Calculated properties

rhombohedral AlSiP (R3m) by DFT (PBEsol) -> formation energy -0.33 eV per atom
orthorhombic TaGe (Cmcm), lattice fixed to that of HfGe by DFT-LDA (remark: doubtful) -> average electron speed at the Fermi level 4.640 10⁵ m/s
TiPtSi (F-43m), +1% biaxial strain in the (110) plane by PBEsol on HSE06 bands+SOC -> μ_p at room temperature (isotropic average) 89.42 cm² V⁻¹ s⁻¹, ⟨μ_h⟩ in the strained plane (300 K) 61.09 cm² V⁻¹ s⁻¹, μ_h,⊥ (⊥ to strained plane, T = 300 K) 146.1 cm² V⁻¹ s⁻¹
trigonal Hg2Cd2SeTe3 (P3m1) by r2SCAN meta-GGA -> calculated E_gap 0.00 eV
hexagonal AlGaTi4N2 (P-6m2) by DFT (PBEsol) -> bulk modulus B 169 GPa
tetragonal W3MoTa (I4mm) by DFT (PBEsol) -> C33 492.7 GPa, C44 127.7 GPa, polarization-averaged intraband plasma energy 6.288 eV, free-carrier plasma energy in the ab plane 6.435 eV, ⟨ρλ⟩ (orientational average) 11.23 10⁻¹⁶ Ω m², product of resistivity and electron mean free path in the ab plane 10.74 10⁻¹⁶ Ω m²
rhombohedral Ga4InP3As2 (R3m), +0.5% strain applied along the [11-20] axis by HSE06 hybrid DFT -> calculated E_gap 1.56 eV
triclinic Sn2Na4Se3STe2 (P1) by PBEsol+D3(BJ)+U -> calculated lowest direct bandgap 1.555 eV
hexagonal ZnRuY (P-6m2) by vdW-DF2 -> electronic DOS in a window of about ±0.2 eV centered on the Fermi energy 0.437 states/eV per atom, average electron speed at the Fermi level 5.195 10⁵ m/s
orthorhombic Zn3MgSe3Te (Pmm2) by r2SCAN meta-GGA -> calculated E_gap 1.77 eV
orthorhombic PdSe2F (C2221), +2% strain applied along the [100] axis by r²SCAN+rVV10 -> volume 18.8 Å³ per atom
rhombohedral Al4InP3Sb2 (R3m) by AM05 -> calculated lowest direct bandgap 0.519 eV
FeB-type MnB (Pnma) by r2SCAN meta-GGA -> volume 8.3 Å³ per atom; vs expt.: volume 8.59 Å³/atom (300 K, diffraction)
orthorhombic InLaSe2 (Pmn21) by PET-OMat-S (machine-learned potential) -> volume 27.4 Å³ per atom
Sr2PtSe (R-3m) by PET-MAD-S 1.6+D3(BJ) (machine-learned potential) -> Hill-averaged shear modulus G_H 27.65 GPa, VRH-averaged elastic modulus E 68.99 GPa, C11 79.18 GPa, C12 24.11 GPa, C13 32.15 GPa, C33 74.76 GPa
2H-WSe2 (P63/mmc) by optB88-vdW -> volume 21.4 Å³ per atom; vs expt.: volume 20.15 Å³/atom (diffraction)